Calculations on RbRu2O6 (Fd-3m) with r2SCAN yield a bulk modulus B_0 of 126 GPa.
With r2SCAN+rVV10, we obtain for Mg3BSb3 (P6_3/m) a bulk modulus B_0 of 27 GPa.
With r2SCAN+rVV10, we obtain for Cs3SiB11H2 (Cmcm) a bulk modulus B_0 of 54 GPa.
With r2SCAN+rVV10, we obtain for RbYHf2O6 (P-31m) a bulk modulus B_0 of 53 GPa.
Calculations on Cs2Mg2PtTiSb2O12 (P312) with r2SCAN yield a bulk modulus B_0 of 57 GPa.
Calculations on CaLa3Hf2Ru2O12 (P1) with r2SCAN yield a bulk modulus B_0 of 181 GPa.
Calculations on tetragonal rutile VO2 with PBEsol yield a bulk modulus B_0 of 246 GPa. Experimentally, VO2 (monoclinic M1, P21/c) has a bulk modulus of 213 GPa (300 K, high-pressure powder XRD).
With r2SCAN, we obtain for Sc6Ta2C7 (Fm-3m) a bulk modulus B_0 of 187 GPa.
Calculations on Os4ZnAl6Si (P4mm) with r2SCAN yield a bulk modulus B_0 of 209 GPa.
Calculations on V2WCr2As4 (C2/m) with PBEsol yield a bulk modulus B_0 of 148 GPa.
Calculations on LiCuSiS3 (P42/mnm) with r2SCAN+rVV10 yield a bulk modulus B_0 of 37 GPa.
Calculations on Pt5Cd3 (P4/mmm) with r2SCAN yield a bulk modulus B_0 of 183 GPa.
With r2SCAN, we obtain for MnRhPdIn (P2_1/m) a bulk modulus B_0 of 155 GPa.
With r2SCAN, we obtain for AlCrO3 (R32) a bulk modulus B_0 of 246 GPa.
Calculations on Li6SrHf2Zr2N8 (R-3m) with r2SCAN yield a bulk modulus B_0 of 149 GPa.
With r2SCAN+U, we obtain for Li2Ni3FeSc2O8 (C2) a bulk modulus B_0 of 170 GPa.